Simulation summary

Task: estimate the GGA-PBEsol result for CrY$_2$CaO$_6$ (R$\bar{3}$, No. 148) ((0001)-plane biaxial strain: -3%, cell clamped out of plane).
Answer: DOS within ~0.2 eV of E$_F$ 0.546 states/eV per atom, spin polarization near E$_F$ 100 %, maximum site-projected spin moment 1.830 Bohr magnetons, energy difference ΔE with respect to the unstrained lattice 28.95 meV atom⁻¹ and average in-plane stress (σ$_{xx}$ + σ$_{yy}$)/2 (tensile > 0) -12.97 GPa

Q: What does r²SCAN give for NaScBi2Sb2 (Pm)?
A: The V/N is 28.1 Å3/atom.

Task: estimate the revPBE result for GaIn$_2$Sc$_2$N$_5$ (R3m, No. 160) ((0001)-plane biaxial strain: +1%).
Answer: hole conductivity effective mass (directional harmonic mean) 0.464 m0

Task: estimate the PET-OMat-S (machine-learned potential) result for hexagonal Y$_2$O$_2$S ((11$\bar{2}$0)-plane biaxial strain: +2%, cell clamped out of plane).
Answer: energy difference ΔE with respect to the unstrained lattice 10.47 meV atom⁻¹ and average in-plane stress (σ$_{xx}$ + σ$_{yy}$)/2 (tensile > 0) 4.862 GPa

Q: What does HSE06 give for RuNaBa$_2$O$_6$ (Fm$\bar{3}$m, No. 225)?
A: The maximum site-projected spin moment is 0.632 Bohr magnetons.

Q: What does GGA-PBE give for InLiO$_2$ (P4/nmm, No. 129) ((001)-plane biaxial strain: +1.5%, cell clamped out of plane)?
A: The calculated electronic band gap is 1.23 eV.
As measured, InLiO2 (I41/amd) has an optical gap of 4.0 eV (from a Tauc plot, at an unstated temperature, by diffuse reflectance, on a powder).

Task: estimate the SevenNet-l3i5 (machine-learned potential) result for ZrHf$_2$O$_6$ (I4/mmm, No. 139).
Answer: V/N 11.1 Å3/atom

Task: estimate the GGA-PBE result for InGa2Al2Sb5 (R3m).
Answer: ΔE$_f$ -0.16 eV/atom

Task: estimate the MACE-MPA-0 (machine-learned potential) result for TiWAl2 (Cmmm).
Answer: bulk modulus B$_0$ 185 GPa

Task: estimate the GGA-PBE result for orthorhombic TiNiSi (Pnma) (+1.5% biaxial strain in the (100) plane).
Answer: V/N 13.5 Å3/atom
Experiment gives unstrained TiNiSi (Pnma) a volume of 13.19 Å³/atom (diffraction).

Q: What does Stillinger-Weber (force field) give for Hg3SSeTe (P3m1)?
A: The single-crystal elastic constant C44 is 16.37 GPa, the VRH Poisson's ratio is 0.351, the polycrystalline P-wave velocity is 3.004 km s⁻¹, the S-wave velocity of the polycrystalline material is 1.439 km s⁻¹ and the Debye temperature derived from elastic moduli is 157.3 K.

Q: What does GGA-PBEsol give for PbSb$_2$O$_6$ (P$\bar{3}$1m, No. 162) (remark: without LO-TO splitting)?
A: The highest optical phonon frequency at Γ is 630 cm-1.